GeSi13 [R3m], -1% biaxial strain in the (0001) plane by DFT-PBE → computed band gap 0.47 eV
monoclinic Ga4Al2P5Sb [Cm, no. 8] by vdW-DF-C09 → hole mass (harmonic mean over directions) 0.202 m_e
monoclinic W3Mo [P2/m, no. 10], uniaxial [100] strain of +0.75% by DFT (LDA) (remark: doubtful) → energy relative to the unstrained cell 0.857 meV/atom
TiTaNbCo9 [P4mm] by PET-OMat-S (machine-learned potential) → bulk modulus 208 GPa
cubic Mg4VN4 [P-43m, no. 215], biaxial ε_∥ = +1.2%, (001) plane by DFT-PBE → computed band gap 0.00 eV
BN [P-6m2], -1% uniaxial strain along [11-20] by rev-vdW-DF2 → lattice constant c 6.475 Å, density 2.350 g/cm³, mean distance to the nearest neighbour 1.441 Å, shortest distance from N to its first shell of neighbours 1.441 Å, longest distance from N to its first shell of neighbours 1.449 Å, mean transverse strain 0.094 % [experimental value: unstrained BN (cubic (zincblende), F-43m): density 3.5 g/cm³ (X-ray lattice constant); unstrained BN (α, hexagonal, P-6m2): a = 2.504, c = 6.661 Å]
orthorhombic MoPt2Si3 [Pmc21, no. 26] by DFT-PBEsol → volume 14.5 Å³ per atom [experimental value: volume 14.57 Å³/atom (293 K, diffraction)]
cubic Mg4Se3S [Pm-3m, no. 221] by optB88-vdW → bulk modulus 63 GPa
Ta2CrCN2 [P-6m2], on the lattice of Ta2WCN2 by DFT-PBEsol (remark: doubtful) → density of states within about 0.2 eV of the Fermi level 0.498 states/eV per atom, Drude plasma energy (mean over directions) 1.730 eV, Drude plasma energy (in the basal plane) 2.020 eV, Drude plasma energy (along c) 0.903 eV, resistivity times mean free path, ρλ (mean over directions) 28.35 10⁻¹⁶ Ω m², resistivity times mean free path, ρλ (in the basal plane) 21.86 10⁻¹⁶ Ω m²
Pb2Zn5S6Se [R3m] by SevenNet-l3i5 (machine-learned potential) → formation energy -0.64 eV per atom
cubic Ta3Al [Pm-3n, no. 223] by DFT-PBEsol → density of states within about 0.2 eV of the Fermi level 1.320 states/eV per atom
trigonal HfW2Mo3N6 [P-3m1, no. 164], under 6 GPa pressure by DFT-PBEsol → computed band gap 0.00 eV
CdSn3S4 [P4mm], at 6 GPa by DFT (LDA) → volume 19.6 Å³ per atom
hexagonal Dy3CoBi5 [P63/mcm, no. 193] by DFT-PBE → volume 27.0 Å³ per atom
ScSnSbTe4, free-standing 2D crystal by DFT (LDA) → mean in-plane Young's modulus of the sheet 82.34 N/m
orthorhombic BaSrZrTiO6 [Pmmm, no. 47] by DFT-PBE → mean electron effective mass 0.58 electron masses
WMoTe4, free-standing 2D crystal by DFT-r2SCAN → computed smallest direct gap 1.114 eV
cubic MgZnIn4O8 [F-43m, no. 216] by PW91 → volume 13.4 Å³ per atom
MgZnW2O8 [P2] by DFT-PBE → lowest optical phonon at the zone centre (negative if imaginary) 87.35 cm⁻¹, mean electronic relative permittivity 4.809, long-wavelength refractive index (mean over directions) 2.193
monoclinic HgMnSSe [Cm, no. 8], biaxial ε_∥ = +1.5%, (001) plane by DFT-PBEsol → longest distance from Mn to its first shell of neighbours 2.520 Å, strain normal to the (001) plane -1.401 %
monoclinic Co3NiSi4 [P21, no. 4], biaxial ε_∥ = +3%, (100) plane by PBE+rVV10L (remark: doubtful: the average over energy may be far from the value at the Fermi level itself, and can even change the other way) → density of states within about 0.4 eV of the Fermi level 0.392 states/eV per atom
InAlSb2 [I-42d], +2% biaxial strain in the (001) plane by PET-MAD-S 1.6+D3(BJ) (machine-learned potential) → energy relative to the unstrained cell 4.742 meV/atom, mean in-plane stress, positive in tension 1.192 GPa
cubic TiO2 [Fd-3m, no. 227], biaxial ε_∥ = -2.25%, (110) plane by RPBE (remark: doubtful) → hole mass (harmonic mean over directions) 1.366 m_e [experimental value: unstrained TiO2 (anatase, I41/amd): hole mass 0.8 m_e]
PbGe3 [P3m1], on the lattice of SnGe3 by LAK → density of states within about 0.2 eV of the Fermi level 0.091 states/eV per atom
TaVNb2S8, sheet, -2.4% biaxial strain in its plane by DFT-PBE → mean distance to the nearest neighbour 2.417 Å, height between the outermost atoms 3.167 Å, shortest distance from S to its first shell of neighbours 2.386 Å, longest distance from S to its first shell of neighbours 2.472 Å
HfZrN2Br2, free-standing 2D crystal by HSE06@PBE → computed band gap 3.02 eV
cubic Tb4Mn7Bi6 [Im-3m, no. 229] by DFT-PBE → volume 22.6 Å³ per atom
monoclinic Cu2PdSn [P21/m, no. 11], biaxial ε_∥ = -1%, (001) plane by DFT-r2SCAN → longest distance from Pd to its first shell of neighbours 2.867 Å, strain normal to the (001) plane 1.265 %
rhombohedral Mn6TeSe5 [R32, no. 155] by MACE-MPA-0 (machine-learned potential) → volume 20.7 Å³ per atom
orthorhombic AgAl3 [Cmmm, no. 65] by DFT-PBE (remark: doubtful) → mean Fermi velocity 10.81 10⁵ m/s
monoclinic Ga2AlBN4 [Cm, no. 8] by PET-OMAD-S (machine-learned potential) (remark: without LO-TO splitting) → highest zone-center phonon frequency 814 cm⁻¹
Hf2TiS6, sheet, -0.5% biaxial strain in its plane by DFT-PBEsol → mean distance to the nearest neighbour 2.463 Å, height between the outermost atoms 2.970 Å, shortest distance from Ti to its first shell of neighbours 2.418 Å, longest distance from Ti to its first shell of neighbours 2.437 Å